First-principles data

crystal	symmetry	method	result	experimental value
NbIrGe	Pnma	DFT (r2SCAN)	formation energy from the elements -0.59 eV per atom	-
AcPtSn	Pnma	r2SCAN+rVV10	formation energy from the elements -1.07 eV per atom	-
CsTlCl3	Fm-3m	r2SCAN+rVV10	calculated bandgap 1.08 eV	CsTlCl3 (perovskite): optical gap 2.5 eV (approximate)
Na3YCl6	R-3	r2SCAN+rVV10	average volume per atom 25.7 Å³ per atom	Na3YCl6 (P21/c): volume 25.23 Å³/atom (293 K, diffraction)